First-principles data

Task: estimate the LDA result for Mg6S2SeTe3 in Cm.
Answer: formation energy -1.11 eV per atom

Task: estimate the SevenNet-0 (machine-learned potential) result for Mn3NiCu2Al6 in P2/m.
Answer: formation energy -0.32 eV per atom

Experimentally, Cu2NiSn (alloy, Fm-3m) has a formation enthalpy of -56.39 kJ/mol, or -0.1461 eV/atom (298 K, tin solution drop calorimetry).
Task: estimate the rSCAN result for Heusler Cu2NiSn (remark: doubtful: it includes the strain energy of another functional's geometry).
Answer: formation energy 0.07 eV per atom

Measurements on NiSe (phase not stated) find a formation enthalpy of -14.1 kcal/mol, or -0.306 eV/atom (298 K).
Task: estimate the r2SCAN result for hexagonal NiSe in P63/mmc.
Answer: formation energy -0.27 eV per atom